Formula	Symmetry	Case	observed	Method	Remark	Result
aluminium antimonide (AlSb)	F-43m	-	smallest direct gap 2.22 eV (300 K, optical)	HSE	-	calculated lowest direct bandgap 2.259 eV
TaNbAsP	Imm2	+1% biaxial strain in the (100) plane	-	DFT-LDA	-	cell volume per atom 16 Å3/atom
Pb3GeTeSe3	Cm	-	-	HSEsol	-	calculated energy band gap 0.5 eV
zinc blende indium monophosphide	F-43m	-3% [110] uniaxial strain, lateral dimensions fixed	unstrained InP (zincblende, F-43m): band gap 1.42 eV (0 K)	GW (G0W0 from LDA)	-	calculated lowest direct bandgap 1.031 eV
NbSi5C6	P3m1	ε_biax = +1.6% in the (0001) plane	-	GFN1-xTB (tight binding)	-	cell volume per atom 12 Å3/atom
HfGe3O8	C2/m	-	-	r²SCAN	doubtful: it includes the strain energy of another functional's geometry	formation energy per atom -2.3 eV atom⁻¹
cuprous aluminum tetrabromide (CuAlBr4)	Cmmm	-	CuAlBr4 (P-42c): volume 29.04 Å³/atom (293 K, diffraction)	PBE+D3(BJ)	-	cell volume per atom 25 Å3/atom
ReMo3Se8	Pmm2	-	-	PBE+D3(BJ)	-	electronic DOS in a window of about ±0.4 eV centered on the Fermi energy 0.230 states/eV per atom